Within PW91, the rock-salt CdO (001) surface (thickness t = 11.6 Å) is found to have a calculated bandgap of 0.00 eV. As measured, bulk CdO (rocksalt, Fm-3m) has a band gap of 0.84 eV (300 K, indirect). Within SevenNet-l3i5 (machine-learned potential), tetragonal MgBiSbO6 (space group P4_2nm) is found to have a volume of 12.5 Å3/atom. An atomically thin sheet of hexagonal NbS2 (space group P6_3/mmc) (2 ML) was studied in LDA, where its workfunction equals 6.35 eV. Within PBE+D3(BJ), a substitutional Sb impurity at the S site (Sb_S) (next to 3 W) in hexagonal WVS4 (space group P-6m2) (1/16 substitution) is found to have a unit cell dimension a of 3.155 Å, a lattice constant c of 11.85 Å, a ⟨dNN⟩ (dopant site, 3-fold coordination) of 2.803 Å and an atomic volume change ΔΩ/Ω0 of 0.585 %. The neutral Cu interstitial (Cu_i) in monoclinic Pb5Se3Te2 (space group C2/m) (30-site supercell, all Δμ = 0 relative to the elemental phases) was studied in PET-OMat-S (machine-learned potential), where its defect formation energy equals 0.71 eV. Within PBEsol, the monoclinic CoNiSi2 (100) surface (space group P2_1) (thickness t = 4.4 Å) is found to have a workfunction of 4.81 eV. Within PBE, the monoclinic Ag2Al3 (001) surface (space group C2/m) (thickness t = 10.0 Å) is found to have an average nearest-neighbor distance ⟨dNN⟩ of 2.676 Å, a distance between the top and bottom atomic planes of the slab of 8.266 Å and a minimum distance between any two atoms of 2.647 Å. Within r2SCAN, a substitutional Cd impurity at the La site (Cd_La) in rhombohedral CsLaS2 (space group R-3m) (1/7 substitution) is found to have a calculated largest gap near EF of 2.614 eV and a calculated HOMO-LUMO energy gap ΔEHL of 0.000 eV. Within HSE06, rhombohedral Ge (space group R-3m) ((111) biaxial strain, ε∥ = +1.6%) is found to have a calculated HOMO-LUMO energy gap ΔEHL of 0.196 eV. Within PBEsol, a substitutional Cd impurity at the Sc site (Cd_Sc) in zinc-blende ScN (space group F-43m) (1/16 substitution) is found to have a substitution energy E_sub of 5.64 eV. Within r2SCAN, LiRhAl2 (space group Fm-3m) is found to have a unit cell dimension a of 5.991 Å. In experiments on it, a = 5.977 Å (diffraction). P substituting for C (next to 3 Ta and 3 Ti) in TiTaNbC3 (space group P3m1) (16.7% P) was studied in r2SCAN, where its mean density of states in a window of roughly ±0.4 eV centred on EF equals 0.356 states/eV per atom.